First-principles data

Within DFT (PBEsol), the (001) surface of γ-TiCu (P4/nmm) (11.7 Å film) is found to have an average nearest-neighbor distance of 2.555 Å, a film thickness (nucleus to nucleus) of 9.844 Å and a shortest interatomic distance d_min of 2.518 Å.

A (0001) film of La (about 9 Å thick) was studied in WC, where its electronic density of states near the Fermi level (within about 0.2 eV) equals 1.834 states/eV per atom.

CdMgTe2 (P3m1) was studied in r2SCAN0, where its computed widest band gap in the vicinity of the Fermi level equals 3.123 eV and its computed occupied-unoccupied gap equals 3.123 eV.

Within r2SCAN+rVV10, the neutral v_{Te} defect in Sb₂Se₂Te (R3m, rhombohedral) (+3% biaxial (0001) strain, 35-atom supercell, elemental reference states) (remark: doubtful: it includes the strain energy of another functional's geometry) is found to have an E_f of 1.6 eV.

Within revPBE+D3(BJ), an isolated sheet of SnBaF₄ (P4/nmm, tetragonal) (2-layer) is found to have an E_vac − E_CBM of 2.0 eV.

The Ti_{Sc} defect (site 3 of 3) in AlScN₂ (Cm, monoclinic) (substituted fraction x = 1/6) was studied in TPSS (remark: doubtful: it includes the strain energy of another functional's geometry), where its substitution energy equals 1.2 eV.

Al₄AsP₃ (P4̄3m, cubic) was studied in WC, where its harmonic average of the effective mass of holes over crystal directions equals 0.311 m_e.

The neutral v_{Sn} defect in rutile SnO₂ (24-atom cell, O-rich growth conditions) was studied in r2SCAN meta-GGA (remark: doubtful: it includes the strain energy of another functional's geometry), where its E_f equals 7.6 eV.

Within DFT (PBE), the (110) surface plane of B2 RuSc (13.6 Å thin film) is found to have an average nearest-neighbor distance of 2.744 Å, a film thickness (nucleus to nucleus) of 11.27 Å and a shortest interatomic distance d_min of 2.721 Å.

The neutral v_{Te} defect (site 2 of 6) in BiSb₃Te₆ (P1, triclinic) (30-atom simulation cell) was studied in r2SCAN+D3(BJ), where its average displacement of first-nearest-neighbor atoms away from the defect site equals -0.172 Å and its largest atomic shift in the host crystal equals 0.579 Å.

Within revPBE, the Zr_{Hf} defect in Ti₂HfN₃ (I4/mmm, tetragonal) (substituted fraction x = 1/5) is found to have an electronic density of states near the Fermi level (within about 0.4 eV) of 0.387 states/eV per atom.

Within DFT (PBEsol), the O_{N} defect (site 4 of 5) in InSc₃YN₅ (R3m, rhombohedral) (substituted fraction x = 1/15) is found to have a substitution energy of -3.0 eV.

The Mg_{Bi} defect (6-fold site) in FeBi₂LaO₆ (R3, rhombohedral) (substituted fraction x = 1/8) was studied in PBE0 (remark: doubtful), where its computed widest band gap in the vicinity of the Fermi level equals 2.272 eV.

Within r2SCAN meta-GGA, the (100) surface plane of BaSi (Cmcm, orthorhombic) (9.9 Å thin film) is found to have an average nearest-neighbor distance of 2.886 Å, a film thickness (nucleus to nucleus) of 7.925 Å and a shortest interatomic distance d_min of 2.433 Å.

Within HSE06@PBE, the (001) surface plane of SiGe (Pmma, orthorhombic) (d_slab = 16.8 Å, hydrogen termination) is found to have a VBM depth below vacuum of 4.9 eV.

Within r2SCAN meta-GGA, the (100) surface of NbWO4 (Cmmm) (10.6 Å film) (remark: doubtful: it includes the strain energy of another functional's geometry) is found to have a specific surface energy of 1.7 J/m².

Ga₂AlB₃N₆ (Cm, monoclinic) was studied in PET-OMat-S (machine-learned potential), where its GH equals 128.8 GPa, its Young's modulus E in the Hill approximation equals 325.8 GPa, its maximum phonon frequency at Γ (simulation cell) equals 1034 1/cm, its E_mix (ref. GaBN₂ and AlBN₂, both R3m) equals -1.861 meV/atom, its ν_VRH equals 0.265 and its empirical Vickers hardness estimate equals 19.45 GPa.

Within DFT (PBEsol), the neutral v_{Al} defect in NaTl-type AlLi (32-atom simulation cell) is found to have an average displacement of first-nearest-neighbor atoms away from the defect site of -0.206 Å and a largest atomic shift in the host crystal of 0.404 Å.

Within SevenNet-0 (machine-learned potential), the neutral Si_{W} defect (site 1 of 4) in W₄Ge₃Si₅ (Pm, monoclinic) (24 atoms per supercell, pure elements as reference) is found to have an E_f of 1.8 eV.

Within DFT (PBE), WMoAl10 (P312) is found to have an electronic density of states near the Fermi level (within about 0.4 eV) of 0.193 states/eV per atom.

AlCdTi₄C₂ (P6̄m2, hexagonal) was studied in DFT (PBE), where its electronic density of states near the Fermi level (within about 0.4 eV) equals 0.552 states/eV per atom.

The (110) surface plane of sphalerite (ZnS) (15.4 Å thin film) was studied in DFT (PBE), where its VBM depth below vacuum equals 6.1 eV. When the (110) surface of ZnS (F-43m) is measured, the ionisation energy is 7.5 eV ((110) face, photoemission).

The (112̄0) surface plane of AlGaNAs (P3m1, trigonal) (7.2 Å thin film) was studied in r2SCAN meta-GGA (remark: doubtful: it includes the strain energy of another functional's geometry), where its specific surface energy equals 0.2 J/m².

Within HSEsol, a neutral Hg vacancy in MgHgS2 (R3m) (28-atom cell) is found to have a computed widest band gap in the vicinity of the Fermi level of 1.338 eV, a computed occupied-unoccupied gap of 0.000 eV, a net spin magnetic moment per cell of 2 μB and a highest spin moment of any atom of 0.230 μB.

MgCdZn3Se5 (Imm2) was studied in r2SCAN meta-GGA, where its harmonic average of the effective mass of holes over crystal directions equals 0.356 m_e.

Within HSE06@PBE, the (100) surface plane of double perovskite WMgSr₂O₆ (I4/m, tetragonal) (5.5 Å thin film) is found to have a VBM depth below vacuum of 6.1 eV.

The (010) surface of SnSi2Ge3 (Imm2) (6.1 Å film, hydrogen-capped) was studied in DFT-LDA (remark: doubtful: it includes the strain energy of another functional's geometry), where its surface energy γ relative to the bulk crystal and gas-phase H₂ equals 0.090 J/m².

Within DFT (PBEsol), the (100) surface plane of Pt₂GeSi (Pmn2₁, orthorhombic) (7.3 Å thin film) is found to have a workfunction of 4.8 eV.

ZnMg₃Se₃S (P4/mmm, tetragonal) was studied in PW91, where its computed band-gap energy equals 0.0 eV.

Within DFT-LDA, the (10-10) surface of wurtzite ZnO (P63mc) (8.5 Å film) is found to have an E_vac − E_CBM of 5.2 eV. In experiments on it, the electron affinity is 4.6 eV ((10-10) face).

Within revTPSS, the neutral Liᵢ defect in CaCdO₂ (P4̄m2, tetragonal) (32 atoms per supercell, pure elements as reference) (remark: doubtful: it includes the strain energy of another functional's geometry) is found to have an E_f of -1.3 eV.

pyrite-type FeTe₂ was studied in DFT-LDA (remark: doubtful: it includes the strain energy of another functional's geometry), where its enthalpy of formation equals -0.1 eV atom⁻¹. Experiment gives FeTe2 (Pnnm) a formation enthalpy of -17.2 kcal/mol (298 K).